Calculations on TiIrCoAl (space group #216) with TPSS yield a DOS within ~0.2 eV of EF of 0.316 states/eV per atom, an average vF of 3.867 10⁵ m/s, a spin polarisation near the Fermi level of 99.72 % and a maximum local spin moment of 1.021 μB.
Calculations on ordered BaHf0.5Zr0.5N2 (space group #82) with LDA (remark: doubtful: it includes the strain energy of another functional's geometry) yield a formation enthalpy of -1.54 eV per atom.
With SCAN+rVV10, we obtain for Ruddlesden–Popper K2SrTa2O7 a formation enthalpy of -3.07 eV per atom.
Calculations on Rb2HgTe (space group #225) with PBEsol yield an εs of 14.1.
With LDA, we obtain for RbGaCl3 (space group #12) a V/N of 28.5 A^3/atom.
With MACE-MPA-0 (machine-learned potential), we obtain for LaPtGe3 (space group I4mm) (+3% uniaxial strain along [001], other dimensions held) a lowest zone-center optical phonon frequency (negative if imaginary) of 66.11 cm^-1.
Calculations on La2Ag3AuSi4 (space group #21) (pressure: 3 GPa) with r2SCAN yield a DOS within ~0.2 eV of EF of 0.233 states/eV per atom.
With r2SCAN+D4, we obtain for ordered Mg0.8Zn0.2S0.4Te0.6 (space group #44) an effective mass of electrons of 0.23 mₑ.
Calculations on YMoN3 (space group #40) with r2SCAN+rVV10 yield a calculated bandgap energy of 1.28 eV.
When CdO (Fm-3m) is measured, the volume is 12.94 Å³/atom (diffraction). Calculations on CdO (space group #225) with rev-vdW-DF2 yield a V/N of 13.3 A^3/atom.
Calculations on Ti4Ir (space group #87) with MACE-MPA-0 (machine-learned potential) yield a V/N of 16.1 A^3/atom.
With PBEsol, we obtain for Ca4SSe3 (space group Cmmm) (-3.6% biaxial strain in the (001) plane, other dimensions held) a strain energy Es of 28.59 meV atom⁻¹ and a mean in-plane normal stress in the tension-positive convention of -5.640 GPa.